Simulation summary

At the DFT-r2SCAN level, InGa3PAs3 in R3m shows a lattice constant a of 4.043 Å, a lattice constant c of 39.83 Å, a density of 5.121 g/cm³, a mean distance to the nearest neighbour of 2.460 Å, a shortest distance from As to its first shell of neighbours of 2.438 Å and a longest distance from As to its first shell of neighbours of 2.559 Å.
According to r2SCAN+D3(BJ), 2H-tungsten disulfide has a lattice constant a of 3.169 Å, a lattice constant c of 12.39 Å, a density of 7.640 g/cm³, a mean distance to the nearest neighbour of 2.405 Å, a shortest distance from W to its first shell of neighbours of 2.405 Å and a longest distance from W to its first shell of neighbours of 2.405 Å. Measurements on it find a = 3.155, c = 12.35 Å (hexagonal) and a density of 7.5 g/cm³ (hexagonal, 298 K).
At the DFT-r2SCAN level, Hf2ZrTiO8 in Cmm2 shows a lattice constant a of 6.754 Å, a lattice constant b of 6.776 Å, a lattice constant c of 6.336 Å, a density of 7.147 g/cm³, a mean distance to the nearest neighbour of 2.021 Å and a shortest distance from Hf to its first shell of neighbours of 2.061 Å.
According to r2SCAN+D3(BJ), monoclinic Bi4Se4I3Cl in Cm, #8 has a lattice constant a of 27.85 Å, a lattice constant b of 4.189 Å, a lattice constant c of 7.229 Å, a density of 6.393 g/cm³, a mean distance to the nearest neighbour of 2.950 Å and a β of the conventional cell of 105.0 °.
According to DFT-PBEsol, GaO in Immm (+1.5% biaxial strain in the (001) plane) has a lattice constant a of 3.327 Å, a lattice constant b of 4.034 Å, a lattice constant c of 8.167 Å, a density of 5.195 g/cm³, a mean distance to the nearest neighbour of 1.955 Å and a shortest distance from O to its first shell of neighbours of 1.955 Å.
At the DFT-r2SCAN level, fct iron platinum shows a lattice constant a of 2.730 Å, a lattice constant c of 3.730 Å, a density of 14.99 g/cm³ and a mean distance to the nearest neighbour of 2.684 Å. In the lab, it shows a = 2.722, c = 3.7 Å. In the lab, FePt (tetraferroplatinum, tetragonal, P4/mmm) shows a density of 15.16 g/cm³.
According to DFT-r2SCAN, trigonal MgYIr2Ga2 in P-3m1, #164 has a lattice constant a of 4.316 Å, a lattice constant c of 6.547 Å, a density of 10.02 g/cm³ and a mean distance to the nearest neighbour of 2.645 Å.
According to DFT-r2SCAN, tetragonal BaSiN2 in I-42d, #122 has a lattice constant a of 5.526 Å, a lattice constant c of 7.564 Å, a density of 5.563 g/cm³, a mean distance to the nearest neighbour of 2.014 Å, a shortest distance from Ba to its first shell of neighbours of 2.822 Å and a longest distance from Ba to its first shell of neighbours of 2.822 Å.
According to DFT-HSE06, triclinic MgZn2In2Se6 in P1, #1 (ε_biax = +2% in the (100) plane) has a lattice constant a of 7.099 Å, a lattice constant b of 7.266 Å, a lattice constant c of 7.988 Å, a density of 4.719 g/cm³, a mean distance to the nearest neighbour of 2.512 Å and a shortest distance from Zn to its first shell of neighbours of 2.400 Å.
At the DFT-r2SCAN level, orthorhombic perovskite strontium zirconate in Pnma, #62 (ε_biax = -1% in the (001) plane) shows a lattice constant a of 5.781 Å, a lattice constant b of 8.127 Å, a lattice constant c of 5.840 Å, a density of 5.492 g/cm³, a mean distance to the nearest neighbour of 2.175 Å and a shortest distance from O to its first shell of neighbours of 2.085 Å. When SrZrO3 (orthorhombic perovskite, Pnma) is measured, a = 5.821, b = 8.208, c = 5.801 Å (Pnma setting, powder XRD, on the paper's own axes). When unstrained SrZrO3 (Pnma) is measured, the density is 5.48 g/cm³.
According to DFT-r2SCAN, orthorhombic silicon carbide in Ama2, #40 has a lattice constant a of 2.986 Å, a lattice constant b of 9.048 Å, a lattice constant c of 6.649 Å, a density of 2.965 g/cm³, a mean distance to the nearest neighbour of 1.740 Å and a mean distance from Si to its nearest neighbour of 1.869 Å. Measurements on SiC (hexagonal, P63mc) find a density of 3.2 g/cm³ (300 K).
According to DFT-r2SCAN, 2H-YCuO2 in P6_3/mmc, #194 has a lattice constant a of 3.533 Å, a lattice constant c of 11.33 Å, a density of 5.002 g/cm³ and a mean distance to the nearest neighbour of 1.927 Å. In experiments on it, a = 3.522, c = 11.42 Å (powder).